First-principles data

| compound | space group | case | experiment | method | remark | result |
|---|---|---|---|---|---|---|
| SrPbHf₂O₆ | Fm3̄m, #225 | with the lattice vectors of SrCaHf₂O₆ | - | PBE0 | - | calculated E_g (direct) 5.364 eV |
| Ba₂ZrTiO₆ | P4/mmm, #123 | biaxially strained by -1.5% in the (001) plane | - | DFT (PBE) | doubtful | hole effective mass (harmonic mean over directions) 1.244 mₑ |
| Cu3VSeS3 | R3m | - | - | DFT (PBEsol) | - | mean atomic volume 19.3 Å^3/atom |
| Ba₂MgBr₆ | P3̄m1, #164 | - | - | AM05 | - | m_e* 0.43 mₑ |
| LaTaO₄ | P4/mmm, #123 | with the lattice vectors of LuTaO₄ | - | DFT (PBE) | - | m_e* 0.78 mₑ |
| BiSb3Te6 | R3m | -1.2% uniaxial strain along [1-100] | - | PBE+D3(BJ) | - | strain energy per atom 0.738 meV/atom; uniaxial stress (tension positive) -0.622 GPa |
| Mg6CdZnO8 | P4/mmm | -2% uniaxial strain along [001] | - | DFT (PBE) | - | hole effective mass (harmonic mean over directions) 0.668 mₑ |
| cubic perovskite RbPbCl₃ | Pm3̄m, #221 | under an applied pressure of 2 GPa | - | GLLB-SC | - | hole effective mass (harmonic mean over directions) 0.188 mₑ |
| Hf₃Zr₂C₅ | C2/m, #12 | -0.8% axial strain in the [001] direction | - | DFT (PBE) | - | length of lattice vector a 10.95 Å; unit-cell parameter b 3.311 Å; unit-cell edge length c 8.027 Å; density 10.18 g/cm³; nearest-neighbor distance averaged over all atoms 2.325 Å; minimum first-shell coordination distance d_min of C 2.321 Å |
| WMo₂O₆ | P3m1, #156 | - | - | r²SCAN+rVV10 | - | hole effective mass (harmonic mean over directions) 0.523 mₑ |
| cubic SrMoO₃ | - | - | - | DFT (PBE) | - | mean atomic volume 12.8 Å^3/atom |
| InCrBr3 | P21/c | -0.5% biaxial strain in the (001) plane | - | DFT-LDA | - | net magnetic moment μ 0.80 μ_B/atom |
| InGa₄AlN₆ | Cm, #8 | - | - | GFN1-xTB (tight binding) | - | compression modulus 94 GPa |
| GeS | - | 2D sheet, uniaxial strain of +1.5% parallel to the shortest primitive vector | - | DFT (PBE) | - | length of lattice vector a 3.692 Å; nearest-neighbor distance averaged over all atoms 2.417 Å; vertical height h between the lowest and highest atoms 2.549 Å; minimum first-shell coordination distance d_min of S 2.417 Å; maximum distance from S to its first-shell neighbors 2.478 Å; in-plane lateral strain -2.139 % |
| YBiAl₂O₆ | I4̄2m, #121 | - | - | rVV10+U | - | mean atomic volume 10.8 Å^3/atom |
| NbCrN₂ | P4/mmm, #123 | - | - | r2SCAN meta-GGA | - | density of states within about 0.2 eV of the Fermi energy 0.435 states/eV per atom; mean carrier speed at the Fermi energy 6.082 10⁵ m/s; spin polarization P close to the Fermi level 12.44 %; largest atomic spin magnetic moment 2.849 μ_B |
| TiSe₂O₆ | P2₁/c, #14 | biaxially strained by +1.6% in the (001) plane | unstrained TiSe2O6 (P21/c): volume = 13.75 Å³/atom (diffraction) | MACE-MPA-0 (machine-learned potential) | - | mean atomic volume 15.4 Å^3/atom |
| BaSrTiSnO₆ | Pmm2, #25 | - | - | MACE-MPA-0 (machine-learned potential) | - | frequency of the lowest Γ-point optical mode (negative values denote imaginary frequencies) 71.26 cm^-1 |
| LaRhGe₃ | I4mm, #107 | +3% (110) biaxial strain, out-of-plane dimension fixed | - | MACE-MPA-0 (machine-learned potential) | - | strain energy per atom 24.37 meV/atom; average of the two in-plane principal stresses (tension taken as positive) 5.957 GPa |
| SnZnO₂ | P4mm, #99 | under an applied pressure of 1 GPa | - | PBE+D3(BJ) | - | mean atomic volume 16.0 Å^3/atom |
| YScGaN₃ | P3m1, #156 | biaxially strained by +1.5% in the (0001) plane | - | DFT (PBE) | - | m_e* 0.39 mₑ |
| BaSrAs | Imm2, #44 | - | - | DFT (PBE) | - | heat of formation -0.82 eV per atom |
| Cs₂LiInBr₆ | Fm3̄m, #225 | under an applied pressure of 1.5 GPa | - | DFT (PBE) | - | mean atomic volume 32.1 Å^3/atom |
| CaCdGe | P6̄2m, #189 | - | - | r2SCAN meta-GGA | doubtful | density of states within about 0.2 eV of the Fermi energy 0.052 states/eV per atom |
| CdMn2Te3 | P3m1 | +1% uniaxial strain along [0001] | - | DFT (PBE) | - | mean strain normal to the load axis -0.342 % |
| CdZnO₂ | P4̄m2, #115 | +1.5% axial strain in the [100] direction | - | r²SCAN+rVV10 | - | strain energy per atom 0.656 meV/atom; uniaxial stress (tension positive) 1.104 GPa |
| Cd5S4Se | R3m | +1.6% biaxial strain in the (10-10) plane, other dimensions held | - | PBE+D3 | - | calculated band gap E_g 0.65 eV |
| W3VS7Se | P3m1 | - | - | DFT (PBEsol) | - | net magnetic moment μ 0.03 μ_B/atom |
| layered LiNiO₂ | R3̄m, #166 | - | - | DFT-LDA | - | density of states within about 0.2 eV of the Fermi energy 0.612 states/eV per atom; mean carrier speed at the Fermi energy 1.627 10⁵ m/s; spin polarization P close to the Fermi level 98.41 %; largest atomic spin magnetic moment 0.721 μ_B |
| WPt | Pmma, #51 | - | - | EAM (force field) | - | mean atomic volume 16.8 Å^3/atom |
| murdochite-type Ni₆MnO₈ | Fm3̄m, #225 | - | - | HSEsol | not the ground state | net magnetic moment μ 1.00 μ_B/atom |
| Pb₂FeNbO₆ | P4/mmm, #123 | biaxially strained by -0.5% in the (100) plane | unstrained PbFe0.5Nb0.5O3 (perovskite, Cm): band gap = 2.55 eV (powder, UV-Vis spectroscopy) | DFT (PBE) | - | calculated band gap E_g 0.00 eV |